Compound, Symmetry, Case, Theory, Remark, Result, experiment
UPt4Sn, F-43m, -, DFT-HSE06, -, calculated band gap 0.0 eV, -
B5N3As2, "Cm, No. 8", -, DFT-HSE06, -, calculated band gap 0.7 eV, -
TlPbGeO3F, "P-6m2, No. 187", -, DFT-r2SCAN, -, volume 20 Å³/atom, -
Co2NiCu2Al5, "Cm, No. 8", -, SevenNet-l3i5 (machine-learned potential), -, lowest optical phonon at the zone centre (negative if imaginary) 113.9 cm⁻¹, -
Fe, "Fm-3m, No. 225", -, WC, "doubtful: differences from other cells or methods may come from unequal k-meshes, smearings or other settings", net moment 0.4 μB/atom, Fe (cubic): saturation moment per atom 2.23 μB
Fe3Pt2Pd5, "P4/mmm, No. 123", on the lattice of Fe3Pt2Ni5, DFT-PBEsol, -, spin polarisation near the Fermi level -1.66 %; largest spin moment on one atom 2.587 μB; orbital moment of the most magnetic element 0.052 μB, -
Cd3AsCl2Br, "Pm, No. 6", -, DFT-PBEsol, -, lattice constant a 7.011 Å; lattice constant b 4.453 Å; lattice constant c 7.399 Å; density 4.070 g/cm³; mean distance to the nearest neighbour 2.562 Å; β of the conventional cell 96.13 °, -
Sc2SbS, "Pmmn, No. 59", -, r²SCAN+D3(BJ)-ATM, -, volume 22 Å³/atom, -
Ni3Si, "Fm-3m, No. 225", -, DFT-r2SCAN, -, energy of formation -0.4 eV/atom, Ni3Si (Pm-3m): formation enthalpy -149 kJ/mol (298 K)
BaAgZn2, "R-3m, No. 166", -, DFT-PBEsol, -, volume 25 Å³/atom, -
TaMoAuAl5, Pmm2, -0.5% biaxial strain in the (100) plane, DFT-r2SCAN, -, "density of states within about 0.2 eV of the Fermi level 0.291 states/eV per atom; energy relative to the unstrained cell 0.603 meV/atom; mean in-plane stress, positive in tension -1.206 GPa", -
zinc-blende InP, F-43m, +4.5% shear strain between [001] and [110], DFT-HSE06, -, calculated smallest direct gap 1.226 eV; hole mass (harmonic mean over directions) 0.195 m_e; energy relative to the unstrained cell 7.420 meV/atom; shear stress 2.133 GPa, "unstrained InP (F-43m): band gap 1.35 eV (300 K), hole mass 0.64 m_e (density-of-states)"
Rb2HfCl4Br2, "C2/m, No. 12", -, PET-OMat-S (machine-learned potential), -, shear modulus (Hill average) 2.08 GPa; Young's modulus (Hill average) 5.66 GPa; Poisson's ratio (Hill average) 0.357; longitudinal speed of sound in a polycrystal 1.628 km/s; transverse speed of sound in a polycrystal 0.768 km/s; elastic Debye temperature 79.45 K, -
XeC2O4F2, "C2/m, No. 12", at 1.5 GPa, rVV10, -, volume 15 Å³/atom, -
full-Heusler Co2FeSi, -, -, MGGAC, -, density of states within about 0.2 eV of the Fermi level 0.168 states/eV per atom; mean Fermi velocity 9.347 10⁵ m/s; spin polarisation near the Fermi level 66.56 %; largest spin moment on one atom 3.128 μB, "ordered moment 2.6 μB (L2_1 full Heusler, for Fe, 300 K, XMCD at L2)"
Ca4Ag3Ge, "R-3m, No. 166", at 1.5 GPa, DFT-r2SCAN, -, density of states within about 0.2 eV of the Fermi level 0.410 states/eV per atom, -